First-principles data

1. Sb2Se2Te in R-3m, -1% strain applied along the [0001] axis: HSE06+D3 calculated band-gap energy 0.75 eV
2. B2CSe in I-42d: HSE06 calculated band-gap energy 1.59 eV
3. NaCrHfTe4 in Cm: HISS calculated band-gap energy 0.61 eV
4. kaliochalcite (KH3Cu2S2O10): B3PW91 calculated band-gap energy 3.72 eV
5. Sr2FeCuO4 in C2/m, at 4.5 gigapascals: PBE0 calculated band-gap energy 3.15 eV
6. MoCo2NiSi5 in Cm: HSE06 (remark: doubtful) calculated band-gap energy 0.34 eV
7. PbZnSeTe in P2/m: HSE06 calculated band-gap energy 0.00 eV
8. Cs3RhF6 in C2/m, +2% [010] uniaxial strain, lateral dimensions fixed: PBEsol calculated band-gap energy 2.00 eV
9. Pt2S3Te in P-1, at 2 GPa: HSE06 calculated band-gap energy 0.00 eV
10. orthorhombic tin selenide in Pnma, +1.5% [001] uniaxial strain, lateral dimensions fixed: r²SCANh calculated band-gap energy 1.31 eV; vs experimental value: unstrained SnSe (orthorhombic GeS type, Pnma): band gap = 0.9 eV
11. Ag3SO4F in P-43m, under biaxial strain of -3.6% in the (001) plane: DD-RSH-CAM calculated band-gap energy 4.32 eV
12. BaAuGa2 in Cmcm: r²SCAN calculated band-gap energy 0.00 eV
13. Al2CuInO5 in P3m1, constrained to the Sc2CuInO5 lattice: HSE06 calculated band-gap energy 0.00 eV
14. wurtzite magnesium sulfide: GW (G₀W₀@PBE) calculated band-gap energy 5.11 eV
15. TaRu6Al5 in Cmmm: HSE06 calculated band-gap energy 0.00 eV
16. BaLaRu2O6 in P4/mmm: MS-B86bl calculated band-gap energy 0.00 eV
17. C10H6Te2 in P-1: HSE06+D3 calculated band-gap energy 2.78 eV
18. Hf2Te3SeCl4 in Cm: HSEsol calculated band-gap energy 1.04 eV
19. Ti2Al in Cmcm: LDA+SOC calculated band-gap energy 0.00 eV
20. Ga5ScN6 in Pmm2: PBEsol calculated band-gap energy 1.97 eV
21. Ir2Co2PtAl5 in C2/m: r²SCAN calculated band-gap energy 0.00 eV
22. FeCoMn2 in Pmmm, constrained to the FeCoPt2 lattice: r²SCAN calculated band-gap energy 0.00 eV
23. MgSnO2 in Imma, constrained to the CdSnO2 lattice: evGW0@r²SCAN calculated band-gap energy 3.08 eV
24. LiNbCoAl in P4_2/mmc: HSE06 calculated band-gap energy 0.00 eV
25. copper aluminum ditelluride (CuAlTe2) in Pmn2_1: AM05 calculated band-gap energy 0.20 eV; vs experimental value: CuAlTe2 (I-42d): band gap = 2.06 eV
26. AgTaO3 in C2/m, at 3 GPa: HSE06 calculated band-gap energy 3.31 eV
27. TaZr2TiN2 in Amm2: r²SCAN calculated band-gap energy 0.00 eV
28. CoPtNi2Si4 in I4mm, under biaxial strain of +2.4% in the (001) plane: HSE06 calculated band-gap energy 0.00 eV
29. AgCuAl2Se4 in Pmm2: HSE06 calculated band-gap energy 1.77 eV
30. NbC in Immm, on the lattice of NbB: HSE06 calculated band-gap energy 0.00 eV; vs experimental value: unstrained NbC (Fm-3m): band gap = 0 eV (a metal, no gap)
31. YbMn2Sn2 in I4/mmm, constrained to the YbMn2Ge2 lattice: PBEsol (remark: 4f levels left out) calculated band-gap energy 0.00 eV
32. BaCaCu8P4 in C2/m: HSE06 calculated band-gap energy 0.00 eV